## Al<sub>2</sub>GaP<sub>2</sub>As [I-4m2, #119]
DFT-PBEsol results
harmonic average of the effective mass of holes over crystal directions: 0.257 mₑ
Hill shear modulus: 45.32 GPa
Young's modulus (Voigt–Reuss–Hill average): 114.6 GPa
elastic tensor component C<sub>11</sub>: 150.3 GPa
elastic tensor component C<sub>12</sub>: 31.95 GPa

## rocksalt ScAs
DFT-PBEsol results
near-Fermi-level density of states (DOS, window half-width ≈ 0.2 eV): 0.137 states/eV per atom
Hill shear modulus: 58.12 GPa
Young's modulus (Voigt–Reuss–Hill average): 144.4 GPa
elastic tensor component C<sub>11</sub>: 215.2 GPa
elastic tensor component C<sub>12</sub>: 32.20 GPa
elastic tensor component C<sub>44</sub>: 42.53 GPa

## Al [Fm-3m, #225], +1% (110) biaxial strain, out-of-plane dimension fixed
DFT-PBEsol results
near-Fermi-level density of states (DOS, window half-width ≈ 0.2 eV): 0.411 states/eV per atom
Fermi velocity averaged over the Fermi surface: 14.38 10⁵ m/s
isotropically averaged Drude plasma energy: 12.40 eV
(ρλ)_avg over directions: 5.072 10⁻¹⁶ Ω m²
strain energy: 1.723 meV/atom
average in-plane normal stress (+ tensile, − compressive): 1.724 GPa
lab value: unstrained Al (Fm-3m): plasma energy 15.2 eV (from fit of measured dielectric function to free-electron model, optical), product of resistivity and mean free path 7.6 10⁻¹⁶ Ω m² (single crystal, by Fuchs' model, residual resistivity against thickness)

## antifluorite Mg<sub>2</sub>Si, +2% strain applied along the [111] axis
DFT-PBEsol results
a-axis length: 6.352 Å
crystal density: 1.988 g/cm3
nearest-neighbor distance averaged over all atoms: 2.738 Å
shortest Mg–X distance (X in the first shell): 2.738 Å
longest Mg–neighbour distance in the first coordination sphere: 2.787 Å
⟨ε<sub>⊥</sub>⟩: -0.343 %
lab value: unstrained Mg2Si (Fm-3m): a = 6.338 Å (300 K), density 1.94 g/cm³ (300 K)